First-principles data

Task: estimate the SevenNet-l3i5 (machine-learned potential) result for Ba1 Rh1 Ru1 Sn2 (P4/nmm).
Answer: average volume per atom 23.7 Å³/atom

Task: estimate the r²SCAN result for Nb4O5 (P42/nmc) (+1.2% biaxial strain in the (100) plane).
Answer: average volume per atom 12.0 Å³/atom
Experimentally, unstrained Nb4O5 (P42/nmc) has a volume of 11.83 Å³/atom (diffraction).

Task: estimate the PET-OMAD-S+D3(BJ) (machine-learned potential) result for Al1 Ga7 Se7 Te1 (P3m1) (at 4 GPa).
Answer: average volume per atom 21.7 Å³/atom

Task: estimate the HSE result for Pt1 Si1 Ta1 (Pnma) ((001)-plane biaxial strain: -0.75%).
Answer: average volume per atom 14.9 Å³/atom

Q: What does SevenNet-0 (machine-learned potential) give for ScCr4C4 (I4/m) (at 4 GPa)?
A: The average volume per atom is 9.9 Å³/atom.

Task: estimate the LDA result for Ru5 Si4 Ta1 (P4/mmm).
Answer: average volume per atom 12.7 Å³/atom

Q: What does GGA-PBEsol give for C1 Cr2 La2 Si2 (I4/mmm) (at 4 GPa)?
A: The average volume per atom is 16.8 Å³/atom.

Q: What does r²SCAN give for Co4 Nb3 P4 Ta1 (Pm) (at 6 GPa)?
A: The average volume per atom is 12.3 Å³/atom.

Task: estimate the PET-OMAD-S (machine-learned potential) result for As2 B5 P1 Sb2 (Imm2).
Answer: average volume per atom 14.7 Å³/atom

Q: What does GGA-PBEsol give for Ca1 H6 Ir1 Na1 (P4/nmm)?
A: The average volume per atom is 10.4 Å³/atom.

Task: estimate the GGA-PBEsol result for Hf1 Ta2 W8 (C2/m) (uniaxial [001] strain of -0.75%).
Answer: average volume per atom 16.3 Å³/atom

Q: What does GGA-PBEsol give for Cr2 Ti1 V5 (I4/mmm)?
A: The average volume per atom is 12.8 Å³/atom.